First-principles data

the RPA on parting layers (on PBEsol's orbitals, with r2SCAN+rVV10's spacing and relaxation) run on Mg4O3(OH)2 (P-3m1) finished: ACFDT-RPA exfoliation energy E_exf = 19.3 meV Å⁻²
r2SCAN run on RuSr16Si7O32 (P1, triclinic), (001)-oriented surface finished: surface energy per unit area = 1.0 J/m2
HSE06 run on Ba2ThO4 (Pbam) finished: computed smallest direct gap = 4.69 eV, computed E_gap with SO coupling = 4.30 eV
r2SCAN+rVV10 run on Pb2BaCl6 (P-31m, trigonal) finished: density = 4.14 g/cm^3, energy relative to the most stable decomposition products = 102 meV per atom, energy of cohesion = 3.70 eV per atom
r2SCAN run on NbHfC (Pmn2_1, orthorhombic) finished: mean atomic volume = 15 Å^3/atom
r2SCAN run on NaLaNi (P-3m1) finished: computed electronic band gap = 0.0 eV
r2SCAN run on PdCoZr4 (I422, tetragonal), (332)-oriented surface finished: surface energy per unit area = 1.8 J/m2
HSE06 run on Sn8Ge15ReO48 (P1, triclinic) finished: computed electronic band gap = 0.6 eV
r2SCAN+rVV10 run on D022 niobium trialuminide finished: formation energy per atom = -0.5 eV per atom
r2SCAN run on ZrY3N4 (Cmmm, orthorhombic) finished: surface energy of the most stable facet and termination in the N-rich limit = 1.09 J/m2, N-rich-limit work function ϕ of the energetically favoured termination of the easiest-to-form face = 1.57 eV
BEEF-vdW run on LaAu2In4 (Pnma) finished: density = 9.45 g/cm^3, density of states at the Fermi level = 0.39 per eV per atom
r2SCAN+rVV10 run on CuSnAsTe (R3m), (01-12) surface finished: surface energy per unit area = 0.6 J/m2
r2SCAN run on W2Ba2N5 (C2/m, monoclinic), (11-1)-oriented surface (remark: perhaps lowered by a distortion) finished: surface energy per unit area = 0.8 J/m2
r2SCANh run on Sn16Zn7MgO40 (Fmm2, orthorhombic) finished: computed electronic band gap = 2.7 eV
r2SCAN run on RhHf (Pm-3m, cubic) finished: rms electron velocity at the Fermi level = 6.22 10⁵ m/s, a-axis plasma energy ħω_p = 7.14 eV, plasma frequency ωp along b = 7.14 eV, c-axis plasma frequency = 7.14 eV
r2SCAN run on NiCdIn4 (I4/mcm), (001) surface, no spin finished: E_vac − EF = 4.1 eV
r2SCAN+rVV10 run on CdDyCsSe3 (Cmcm, orthorhombic) finished: mean atomic volume = 31 Å^3/atom; vs measured: volume 31.00 Å³/atom (153 K, diffraction)
RPBE run on Zr3NbC2N2 (R-3m), (01-18) surface finished: ΔE_N (RPBE) = -0.12 eV
r2SCAN run on 2H-CuAlO2 (P63/mmc) finished: r2SCAN-calculated ε_inf = 5.25; vs measured: CuAlO2 (R-3m): electronic permittivity 5.1 (single crystal, in the basal plane, fit to refractive-index dispersion from interference fringes)
a hybrid's calculation of manganese's light (HSE06 ΔSCF on r2SCAN+U's structure, scaled to measurement) run on WCdMg2O6 (R3, rhombohedral) finished: Mn²⁺ emission energy = 1.639 eV
r2SCAN run on W8Ti (I4/mmm, tetragonal) finished: formation energy E_f of the most favorable swap defect between two different elements = -0.14 eV
r2SCAN+rVV10 run on Hf3La2O9 (C2/m, monoclinic) finished: formation energy per atom = -3.8 eV per atom
r2SCAN run on IrCa3 (Pnma, orthorhombic) finished: formation energy per atom = -0.3 eV per atom
r2SCAN+rVV10 run on Ga2CuLiTe4 (I-4, tetragonal), neutral vacant copper site, Cu-rich growth conditions finished: defect formation enthalpy ΔHf = 0.5 eV
r2SCAN+rVV10 run on Nb5Sr4O15 (C2/m, monoclinic), (100)-oriented surface finished: surface energy per unit area = 1.7 J/m2
r2SCAN run on anosovite-type tantalum(V) nitride finished: computed electronic band gap = 1.6 eV
r2SCAN run on MgK2O2 (Ibam, orthorhombic) finished: formation energy per atom = -1.9 eV per atom
a search for surface states (r2SCAN) run on Cu2GaAlS4 (I-4) (remark: may differ on a face or cut of like energy) finished: computed extent of unoccupied surface states into the band gap = 0.00 eV, computed in-gap extent of occupied surface states above the bulk VBM = 0.00 eV, computed portion of the bandgap spanned by surface states = 0.00 eV
r2SCAN run on Au3Ca2 (Immm, orthorhombic) finished: G = 24 GPa, tensile modulus = 64 GPa
HSE06 run on ZrMgN2 (P6_3/mmc, hexagonal) finished: computed electronic band gap = 1.1 eV
r2SCAN run on WTiB2 (Amm2, orthorhombic), (001)-oriented surface finished: surface energy per unit area = 3.8 J/m2
HSE06 run on BeMgTe2 (I-42d, tetragonal) finished: computed electronic band gap = 2.9 eV